TaNbCu3In3 in P4mm
functional: PET-OMAD-S (machine-learned potential)
elastic modulus C44: 49.45 GPa
Poisson's ratio (Hill): 0.309
longitudinal wave velocity of the polycrystalline aggregate: 4.401 km/s
polycrystalline transverse sound velocity: 2.316 km/s
Debye temperature from elastic constants: 301.1 K

stannite Cu2ZnGeSe4 in I-42m
functional: CHGNet 0.3.0+D3(BJ) (machine-learned potential)
remark: without LO-TO splitting
maximum zone-center phonon frequency (no LO-TO splitting): 196 cm-1

InGaSe3 in P21/m
functional: rVV10
remark: doubtful: the gap is so narrow that the bands may be inverted
electron band mass: 0.10 m₀

InN in F-43m
functional: PBEsol
volume: 16 Å³/atom
experiment: InN (P63mc): volume = 15.39 Å³/atom (diffraction)

YPdMgGe2 in I-4m2
functional: PBEsol
enthalpy of formation: -0.8 eV atom⁻¹

barium triselenide in P-421m, 1.5 GPa
functional: ωB97X
calculated Eg: 6.7 eV
experiment: BaSe3 (P-421m) at ambient pressure: band gap = 1.6 eV (powder, optical absorption edge)

scheelite-type calcium molybdenum oxide in I41/a, uniaxial [110] strain of -1.5%
functional: r2SCAN
ΔE vs. the undeformed cell: 1.072 meV per atom
uniaxial stress (+ tensile, − compressive): -1.778 GPa

TiCuAl6 in Fm-3m
functional: PET-OMAD-S (machine-learned potential)
remark: without LO-TO splitting
maximum zone-center phonon frequency (no LO-TO splitting): 368 cm-1

SrLaPt2As2 in P-3m1
functional: HSE06
calculated Eg: 0.0 eV

La2RhPd in P4/mmm
functional: mBEEF
enthalpy of formation: -0.8 eV atom⁻¹

MgZn4Te4Se in I-4
functional: r2SCAN
volume: 28 Å³/atom

tungsten(VI) oxytetrafluoride in I4
functional: vdW-DF-cx
remark: without LO-TO splitting
maximum zone-center phonon frequency (no LO-TO splitting): 868 cm-1

NaH2N in P-421m, -1.5% (001) biaxial strain, out-of-plane dimension fixed
functional: r2SCAN+D3(BJ)
ΔE vs. the undeformed cell: 1.066 meV per atom
mean in-plane stress σ∥ (positive = tensile): -1.266 GPa

MgCo2B2 in I4/mmm
functional: r2SCAN+rVV10
enthalpy of formation: -0.2 eV atom⁻¹

Sc3YAlN5 in I4mm
functional: PET-MAD-S 1.6 (machine-learned potential)
lowest Γ-point phonon frequency excluding acoustic modes (imaginary reported as negative): -220.5 cm-1

La2CuSbS5 in Ima2
functional: PBEsol
enthalpy of formation: -1.4 eV atom⁻¹